compound	space group	functional	remark	result	measured
Bi₂TlO₄F	C2/m	TASK	doubtful	hole mass (harmonic mean over directions) 2.044 m_e	-
ordered ZnSe₀.₇₅Te₀.₂₅	P3m1	PET-MAD-S 1.6 (machine-learned potential)	-	elastic constant C44 23.69 GPa; Poisson's ratio (Hill average) 0.289; longitudinal speed of sound in a polycrystal 4.171 km/s; transverse speed of sound in a polycrystal 2.273 km/s; elastic Debye temperature 261.0 K	-
Cd₂AsI	I4̄2d	PET-OMAD-S (machine-learned potential)	-	bulk modulus 32 GPa	-
Zn₂SnSiAs₄	I4̄	MACE-MPA-0 (machine-learned potential)	-	volume 24.2 Å³ per atom	-
Cs₄TlI₄Cl	I4	optB88-vdW	doubtful: it includes the strain energy of another functional's geometry	energy of formation -1.74 eV per atom	-
Mg₂AgInTe₄	I4̄2m	r2SCAN	-	lowest optical phonon at the zone centre (negative if imaginary) 40.17 cm⁻¹; mean lattice thermal conductivity at 300 K 2.980 W/(m K); lattice thermal conductivity across the c axis at 300 K 3.046 W/(m K); lattice thermal conductivity along the c axis at 300 K 2.849 W/(m K); mean lattice thermal conductivity at 300 K with a single isotope of each element 3.017 W/(m K)	-
SnSiTe₃	P3̄1m	HSE06	-	density of states within about 0.4 eV of the Fermi level 0.292 states/eV per atom	-
VIr3	Pm-3m	LDA	-	volume 13.4 Å³ per atom	volume = 13.83 Å³/atom (diffraction)